A neutral Ge self-interstitial (Geᵢ) in Cd₄Sn₅GeO₁₆ (P1̄, no. 2) (26-atom cell) was studied in hybrid DFT (HSE06), where its theoretical largest spacing between adjacent energy levels near the Fermi level equals 1.544 eV and its theoretical energy gap between occupied and unoccupied states equals 1.544 eV.
When undoped Mg2PN3 (Cmc21) is measured, the band gap is 5.0 eV (powder, diffuse reflectance). Within DD-r2SCANH, As incorporated on the P sublattice (As(P)) in wurtzite-derived Mg₂PN₃ (8.33% As) is found to have a theoretical largest spacing between adjacent energy levels near the Fermi level of 6.067 eV and a theoretical energy gap between occupied and unoccupied states of 6.067 eV.
Experimentally, undoped AlP (F-43m) has a band gap of 2.45 eV (300 K). Br incorporated on the P sublattice (Br(P)) in B3 AlP (12.5% Br) was studied in HISS, where its theoretical largest spacing between adjacent energy levels near the Fermi level equals 1.519 eV and its theoretical energy gap between occupied and unoccupied states equals 1.519 eV.
Within hybrid DFT (HSE06), a neutral Ge vacancy (V(Ge)) (site 6 of 6) in Ge₆SSe₄Te (P1, no. 1) (24-atom cell) is found to have a theoretical largest spacing between adjacent energy levels near the Fermi level of 0.652 eV and a theoretical energy gap between occupied and unoccupied states of 0.000 eV.
Within hybrid DFT (HSE06), the barium cerium platinum oxide Ba₂CePtO₆ (Fm3̄m, no. 225) is found to have a theoretical largest spacing between adjacent energy levels near the Fermi level of 3.279 eV and a theoretical energy gap between occupied and unoccupied states of 3.279 eV.
P incorporated on the Te sublattice (P(Te)) in cesium aluminum telluride CsAlTe₂ (C2/c, no. 15) (1 in 24) was studied in DFT (LDA), where its theoretical largest spacing between adjacent energy levels near the Fermi level equals 1.593 eV and its theoretical energy gap between occupied and unoccupied states equals 0.275 eV.
Within hybrid DFT (HSE06), a neutral At vacancy (V(At)) (site 3 of 3) in Li₃LaAt₆ (C2, no. 5) (30-atom cell) is found to have a theoretical largest spacing between adjacent energy levels near the Fermi level of 2.662 eV, a theoretical energy gap between occupied and unoccupied states of 0.839 eV, a total magnetization of the cell of 1 μ_B and a maximum spin magnetic moment on a single atom of 0.296 μ_B.
the calcium vanadium oxide Ca₂VO₃ (Immm, no. 71) was studied in r2SCAN0, where its theoretical largest spacing between adjacent energy levels near the Fermi level equals 4.848 eV, its theoretical energy gap between occupied and unoccupied states equals 4.848 eV and its maximum spin magnetic moment on a single atom equals 2.447 μ_B.